Calculations on MgO in Fm-3m with HSE06 (remark: without LO-TO splitting) yield an ω_max(Γ) of 393 1/cm. As measured, it has a highest zone-centre phonon of 396 cm⁻¹ (rocksalt, single crystal, 300 K, infrared spectroscopic ellipsometry). Calculations on CdGaSbTe in R3m, #160 with r2SCAN+rVV10 yield a shear modulus of 23 GPa and an elastic modulus of 59 GPa.